DFT results

magnesium silicon nitride (space group P-6m2) by MACE-MPA-0 (machine-learned potential) → volume 10.4 Å³/atom
Pb2ZrTaO6 (space group P4/mmm) by GGA-PBEsol → volume 13.7 Å³/atom
Ag3BO3 (space group R32) by SevenNet-0 (machine-learned potential) → volume 14.0 Å³/atom; vs experiment: volume 13.59 Å³/atom (diffraction)
YNb (space group Pm-3m) by GGA-PBE → volume 23.5 Å³/atom